1. ThCo2Si2 (I4/mmm): r2SCAN theoretical density 8.62 g/cm3, E<sub>compound</sub> − E<sub>competing</sub> phases -110 meV/atom, E<sub>coh</sub> 5.69 eV/atom, N(E<sub>F</sub>) 0.52 per eV per atom
2. orthorhombic TeO<sub>2</sub> (Pna2<sub>1</sub>): r2SCAN+rVV10 formation energy per atom -1.0 eV/atom [measured: TeO2 (P43212): formation enthalpy = -322.7 kJ/mol (298.15 K)]
3. CaPd2H2 (Immm): r2SCAN magnetic moment per atom 0.0 Bohr magnetons per atom
4. rhombohedral Ba<sub>2</sub>Mg<sub>3</sub>Cd (R-3m): r2SCAN volume per atom 33 A^3/atom
5. rhombohedral HfSnN<sub>2</sub> (R3m): PBE theoretical density 8.45 g/cm3, E<sub>compound</sub> − E<sub>competing</sub> phases 295 meV/atom, E<sub>coh</sub> 5.66 eV/atom
6. ScAlMoO6 (P312), temperature: 300: r2SCAN+U phonon thermal conductivity κ<sub>ph</sub> in the direction where it is highest, from the Boltzmann equation with r2SCAN+U at room temperature 5.29 W/m·K, average κ<sub>L</sub> at room temperature without isotope scattering (r2SCAN+U, phonon BTE) 5.11 W/m·K, relative weight of four-phonon processes in the scattering of heat-conducting phonons at room temperature (r2SCAN+U Boltzmann transport) 6 %, Λ<sub>50</sub> (r2SCAN+U phonon BTE, 300 K) 18.8 nm
7. MAX-phase Ta<sub>2</sub>GaC: isotropic Eliashberg theory in PBEsol superconducting T<sub>c</sub> within the isotropic approximation to Eliashberg theory 0.3 K
8. orthorhombic Y<sub>2</sub>Ni<sub>2</sub>In (Cmmm): PBEsol square-wire resistivity ρ (w = 8 nm, T = 300 K) 17.9 μΩ·cm
9. Cs2CdTiSe4 (Fddd): r2SCAN with independent particles and HSE06's gap, at long wavelengths Δn(ω→0) in the IPA 0.102, index of refraction n(λ → ∞) at the independent-particle level 2.09
10. orthorhombic HgF<sub>2</sub> (Pnma): r2SCAN+D4 volume per atom 13 A^3/atom [measured: HgF2 (Fm-3m): volume = 14.17 Å³/atom (diffraction)]
11. Pr4Sc5Rh7O24 (P21/c): HSE06 (remark: 4f levels left out) calculated band gap 2.5 eV
12. hexagonal CaAuBi (P6<sub>3</sub>mc): r2SCAN calculated band gap 0.0 eV
13. γ''-NbNi3 (I4/mmm), compare: structure: LDA DFT-LDA bandgap E<sub>g</sub> 0.00 eV
14. monoclinic ZnHfF<sub>6</sub> (C2/m): r2SCAN static dielectric constant 7
15. tetragonal CaZr<sub>4</sub>P<sub>5</sub> (I4/m): a learned potential, at 300 K with vibrations, on a structure that the potential relaxed and DFT didn't MLIP atomic volume at room temperature with phonon contributions 19.04 A^3/atom
16. cubic Sc<sub>2</sub>O<sub>3</sub> (Ia-3): r2SCAN volume per atom 12 A^3/atom [measured: volume = 11.96 Å³/atom (diffraction)]